Computed values

DFT-r2SCAN gives Au₂Ba (P6/mmm, no. 191) a formation energy of -0.83 eV/atom.

DFT (LDA) predicts that ordered ZrNCl₀.₅Br₀.₅ (Pmm2, no. 25) (+0.8% biaxial strain in the (001) plane) has a theoretical smallest direct gap of 1.679 eV.

DFT-PBEsol predicts that rutile O₂Sn (-1.2% biaxial strain in the (110) plane) has a volume of 11.9 Å³/atom. As measured, unstrained O2Sn (P42/mnm) has a volume of 11.97 Å³/atom (diffraction).

rSCAN gives ordered Sc₀.₂₅In₀.₂₅Al₀.₅N (P3m1, no. 156) a formation energy of -1.24 eV/atom.

GFN1-xTB (tight binding) gives B5P3As2 (R3m) a hole mass (harmonic mean over directions) of 0.220 m_e, a shear modulus (Hill average) of 133.3 GPa, a Young's modulus (Hill average) of 313.0 GPa, an elastic constant C11 of 352.9 GPa and an elastic constant C12 of 71.80 GPa.

DFT-PBEsol gives Ge₉Si₅ (R3m, no. 160) (-1.6% biaxial strain in the (0001) plane) an energy relative to the unstrained cell of 6.778 meV/atom and a mean in-plane stress, positive in tension of -3.161 GPa.

AM05 gives AlBN2 (P3m1) (at 16 GPa) a static dielectric constant of 9.4.

PET-OMat-S (machine-learned potential) predicts that Co4HfZrSi4 (Cmmm) has a formation energy of -0.78 eV/atom.

DFT (LDA) gives BiBrSe (Pnma, no. 62) an electron effective mass of 0.26 m_e.

GFN1-xTB (tight binding) predicts that B3SbP4 (P-4m2) has a bulk modulus of 143 GPa.

DFT-PBEsol predicts that NbO₃Sr (Pm3̄m, no. 221) (on the lattice of SrFeO3) has a mean distance to the nearest neighbour of 2.055 Å and a mean distance from the Nb site to its 6 nearest neighbours of 1.898 Å.

DFT-PBEsol gives Ge2Sn5C (Pm) a density of states within about 0.2 eV of the Fermi level of 0.246 states/eV per atom.

DFT (LDA) gives ordered CuIn₀.₅Al₀.₅O₂ (Imm2, no. 44) a theoretical band gap of 0.92 eV.

PET-OMat-S (machine-learned potential) predicts that Ag₄CuNiSn₂ (Pm, no. 6) has a lowest optical phonon at the zone centre (negative if imaginary) of 34.36 cm⁻¹.

DFT-PBEsol gives Ge2AlTaO6 (P4/mmm) (remark: without LO-TO splitting) a highest zone-center phonon of 807 cm-1.

DFT-r2SCAN predicts that ordered Hf₀.₅Ti₀.₅W₂ (F4̄3m, no. 216) has a volume of 17.5 Å³/atom.

DFT-HSE06 predicts that cubic CsPbBr3 (Pm-3m) (-2% biaxial strain in the (111) plane) has a theoretical band gap of 2.24 eV.

optB88-vdW gives CrO₃ (Ama2, no. 40) (+3% uniaxial strain along [100], other dimensions held) a theoretical smallest direct gap of 1.937 eV. When unstrained CrO3 (Ama2) is measured, the optical gap is 2.0 eV.

PET-OMat-S (machine-learned potential) predicts that AuF₄Na (I4/mcm, no. 140) (-1% biaxial strain in the (110) plane) has a volume of 14.6 Å³/atom. As measured, unstrained AuF4Na (I4/mcm) has a volume of 13.90 Å³/atom (diffraction).

DFT (LDA) predicts that Ba3ZrTi2O9 (Amm2) has an electron effective mass of 0.66 m_e.

DFT-PBE gives CrNaSe₂ (R3̄m, no. 166) a volume of 21.0 Å³/atom. Experimentally, CrNaSe2 (R-3m) has a volume of 20.50 Å³/atom (300 K, diffraction).

DFT-PBE predicts that a freestanding sheet of BiSbSeTe₂ (remark: doubtful) has an ionization potential of 5.22 eV.

DFT-r2SCAN gives ZnAl2O4 spinel (Fd-3m) (+2.4% biaxial strain in the (001) plane, other dimensions held) a theoretical band gap of 4.40 eV.

DFT-PBE predicts that Al₂GaSiSr (P3̄m1, no. 164) (+1% uniaxial strain along [1-100]) has a theoretical band gap of 0.00 eV.